Computed values

* In₃SeS (space group No. 10): PBEsol formation energy -0.38 eV/atom
* Pd₂Pt₂Ge (space group No. 6): r2SCAN density of states within about 0.4 eV of the Fermi level 0.527 states/eV per atom, highest zone-centre vibration of the computed cell 258.5 cm⁻¹, energy of mixing from Pd4Ge and Pt4Ge in the Cmmm structure -16.59 meV/atom
* Y2Rh6BC (space group Fm-3m): HSE06 formation energy -0.88 eV/atom
* ZnCN2 (space group R-3m): PBEsol+U volume 10.1 Å³/atom; vs observed: ZnCN2 (I-42d): volume 13.16 Å³/atom (293 K, diffraction)
* barium metasilicate (space group No. 166), (112̄0)-plane biaxial strain: +1.2%: PBEsol static dielectric constant 24.6; vs observed: unstrained BaSiO3 (P212121): static permittivity 11.1 (polycrystal, 92.4% dense, Hakki-Coleman resonator)
* Ta₂ZrCN₂ (space group No. 156): r2SCAN volume 11.3 Å³/atom
* La₂CuOsSi₆ (space group No. 38): r²SCAN+SOC density of states within about 0.4 eV of the Fermi level 0.310 states/eV per atom, energy of mixing from LaCuSi3 and LaOsSi3 in the I4mm structure -23.64 meV/atom
* Sc₂TiRu₃Si₃ (space group No. 38): PET-MAD-S 1.6 (machine-learned potential) (remark: without LO-TO splitting) highest zone-center phonon frequency 399 cm-1
* rock-salt baria (space group No. 225), pressurized to 4 GPa: r2SCAN static dielectric constant 42.2; vs observed: BaO (Fm-3m) at ambient pressure: static permittivity 32.8
* Sc₃InAl₂N₆ (space group No. 156): BLYP (remark: doubtful: it includes the strain energy of another functional's geometry) formation energy -1.41 eV/atom
* Rb₂SnHg₂Te₄ (space group No. 12): r2SCAN (remark: without LO-TO splitting) highest zone-center phonon frequency 141 cm-1
* niobium(IV) oxide (space group No. 12): MS-PBEl density of states within about 0.4 eV of the Fermi level 0.410 states/eV per atom
* boron nitride (space group No. 42): rev-vdW-DF2 lowest optical phonon at the zone centre (negative if imaginary) 744.5 cm⁻¹
* MgPb5SSe5 (space group P2/m), +4.5% biaxial strain in the (001) plane, other dimensions held: HSE06 computed band gap 1.06 eV
* SrCu₂GeSi (space group No. 107): PET-OMat-S (machine-learned potential) bulk modulus 76 GPa
* BaAu₃Si (space group No. 221): r²SCAN+D4 density of states within about 0.2 eV of the Fermi level 0.295 states/eV per atom